Calculated properties

Within r2SCAN meta-GGA, Ni2PdSb4 in C2/m is found to have a calculated electronic band gap of 0.00 eV.
The (100) surface of AlNaGe in P4/nmm, No. 129 (10.5-Å-thick slab) was studied in MS2 (remark: doubtful: it includes the strain energy of another functional's geometry), where its surface energy per unit area equals 0.65 J/m².
Measurements on GeS (orthorhombic layered, Pnma) find an ionisation energy of 5.74 eV (XPS). Within revPBE, a two-dimensional (2D) nanosheet of orthorhombic GeS (2 layers thick) is found to have an IP of 4.80 eV.
The (001) surface of α-cristobalite-like CO₂ (7.1-Å-thick slab) was studied in BLYP, where its CBM depth below vacuum equals 3.65 eV.
The (111) surface of bcc Fe (4.8-Å-thick slab) was studied in DFT (PBEsol), where its net magnetic moment μ equals 2.67 μB/atom.
Within DFT (PBE), the (110) surface of L10 AlTi (8.0-Å-thick slab) is found to have a DOS within ~0.2 eV of EF of 1.107 states/eV per atom.
Within DFT-LDA, a sheet of NbHfSe2Te2 in P2/m (1 layer) is found to have a DOS within ~0.2 eV of EF of 0.547 states/eV per atom.
The (001) surface of TiNiSi2 in Pmmn (4.8 Å film) was studied in r2SCAN meta-GGA (remark: doubtful: it includes the strain energy of another functional's geometry), where its surface energy per unit area equals 1.11 J/m².
Ga₂In₂As₃P in Cm, No. 8 was studied in SevenNet-l3i5 (machine-learned potential), where its volume per atom equals 25.9 Å3/atom.
Within DFT (PBEsol), the (112̄0) surface of CuCo in R3̄m, No. 166 (7.4-Å-thick slab) is found to have a DOS within ~0.2 eV of EF of 1.065 states/eV per atom, a spin polarization ratio near the Fermi energy of -65.84 % and a highest spin magnetic moment among all atomic sites of 1.792 μB.
A neutral Nb monovacancy in NbTaN₂ in P3̄m1, No. 164 (32 atoms/cell) was studied in DFT (PBEsol), where its average outward displacement of the defect's nearest neighbors equals 0.041 Å and its largest host-atom relaxation distance equals 0.067 Å.
Se substituting for I (site 1 of 3) in CsGeBrI2 in Pmm2 (25% Se) was studied in DFT (PBEsol), where its a equals 5.018 Å, its lattice parameter b equals 8.146 Å, its unit-cell parameter c equals 9.178 Å, its ⟨d⟩ from the doped site to its 2 NNs equals 2.579 Å and its relative change in volume per atom equals -2.400 %.
A neutral Te-on-Nb antisite defect (next to 3 Se and 3 Te) in W₂Nb₂Se₅Te₃ in P3m1, No. 156 (36 atoms/cell) was studied in TPSS, where its DOS within ~0.4 eV of EF equals 0.357 states/eV per atom.
The (0001) surface of LiAg2 in P-3m1 (6.8 Å film) was studied in DFT (PBE), where its work function Φ equals 4.17 eV.
N substituting for O in MgO in I4/mmm (under +0.8% of biaxial strain in the (001) plane, 1 in 27) was studied in DFT (PBE), where its a equals 3.032 Å, its unit-cell parameter c equals 4.244 Å, its ⟨d⟩ from the doped site to its 6 NNs equals 2.152 Å and its relative change in volume per atom equals 0.307 %.
The (110) surface of rock-salt LaSe in Fm-3m (12.7 Å film) was studied in DFT (PBE) (remark: doubtful: it includes the strain energy of another functional's geometry), where its surface energy per unit area equals 0.79 J/m².
Within r2SCAN meta-GGA, the (112̄0) surface of SnGeSi in P3m1, No. 156 (H-passivated thin film, t = 4.2 Å) is found to have an IP of 5.11 eV.
The (010) surface of TiZrSi₄ in Pmmn, No. 59 (5.4-Å-thick slab) was studied in PBE+rVV10L, where its DOS within ~0.2 eV of EF equals 0.494 states/eV per atom.
The neutral H interstitial in Ge (32 atoms/cell) was studied in GFN1-xTB (tight binding), where its DOS within ~0.4 eV of EF equals 0.134 states/eV per atom.
The (010) surface of AlGa₂PAs₂ in Cm, No. 8 (5.9-Å-thick slab) was studied in SCAN, where its calculated smallest valence-to-conduction band gap at the same k-point equals 0.983 eV.
Within DFT (PBE), the (112̄0) surface of Cu₂Ni₃Co₂ in R3m, No. 160 (6.2-Å-thick slab) is found to have a net magnetic moment μ of 0.78 μB/atom.
Within DFT (PBEsol), a Ni-on-Ru substitution in CsCl-type AlRu (substituted fraction x = 1/16) is found to have an a of 2.969 Å, a ⟨d⟩ from the doped site to its 8 NNs of 2.573 Å and a relative change in volume per atom of -0.602 %.
When Ni3Fe (Pm-3m) is measured, the volume is 11.14 Å³/atom (diffraction). Within DFT (PBEsol), awaruite (Ni₃Fe) is found to have a volume per atom of 10.6 Å3/atom.
The (100) surface of CoW₂B₂ in Immm, No. 71 (4.7-Å-thick slab) was studied in MACE-MPA-0 (machine-learned potential), where its surface energy per unit area equals 3.94 J/m².
As measured, WSe2 (P63/mmc) has a band gap of 1.2 eV (n-type). Within DFT-LDA, 2H-WSe₂ in P6₃/mmc, No. 194 is found to have a calculated largest energy gap near the Fermi level of 0.921 eV and a calculated E_LUMO − E_HOMO of 0.921 eV.
Sb substituting for Ge (site 1 of 6) in Ge6Si in P-1 (1 in 24) was studied in PET-MAD-S 1.6 (machine-learned potential), where its substitutional energy equals 0.72 eV.
The (100) surface of MoGeSi in Pmn2₁, No. 31 (8.4-Å-thick slab) was studied in DFT (PBE), where its DOS within ~0.2 eV of EF equals 0.328 states/eV per atom.
Sb₄Se₃Te₃ in P1̄, No. 2 was studied in r2SCAN+rVV10, where its calculated E_LUMO − E_HOMO equals 0.053 eV.
Hg₃Ca₃As₂P in P6̄2m, No. 189 was studied in DFT (PBEsol), where its volume per atom equals 23.0 Å3/atom.
The (112̄0) surface of AlInAs₂ in P3m1, No. 156 (6.2-Å-thick slab) was studied in DFT (PBEsol), where its calculated electronic band gap equals 0.84 eV.
AlB₃N₄ in P4̄3m, No. 215 was studied in PW91, where its ΔE_mix vs. F4̄3m BN and F4̄3m AlN equals 299.7 meV per atom.
The (110) surface of TiCoNiAl in P4mm (6.2 Å film) was studied in r2SCAN meta-GGA (remark: doubtful: it includes the strain energy of another functional's geometry), where its surface energy per unit area equals 1.74 J/m².